DFT results

monoclinic HfNb$_2$N$_3$ (#12) by WC (remark: doubtful: it includes the strain energy of another functional's geometry) => formation energy -1.44 eV per atom
HfZrO4 (Pmmn) by MACE-MPA-0 (machine-learned potential) => formation energy -3.59 eV per atom
cubic ordered Ga$_{0.5}$Al$_{0.5}$As (#216) by DFT (PBE) => formation energy -0.41 eV per atom
hexagonal NiCu$_2$Sn (#187) by DFT (PBEsol) => formation energy 0.30 eV per atom [experimental value: NiCu2Sn (alloy, Fm-3m): formation enthalpy -0.1461 eV/atom (298 K, tin solution drop calorimetry)]
CaTi4S8 (R-3m) by optB88-vdW (remark: doubtful: it includes the strain energy of another functional's geometry) => formation energy -1.71 eV per atom
Ge7S3Se4 (R3m), R3m order with 43% unlike pairs by DFT (PBE) => formation energy -0.26 eV per atom
tetragonal Na$_2$La$_2$Si$_3$O$_{10}$ (#139) by DFT (PBEsol) => formation energy -2.82 eV per atom
Ga6AlAs6Sb (Cm) by PET-OMat-S (machine-learned potential) => formation energy -0.30 eV per atom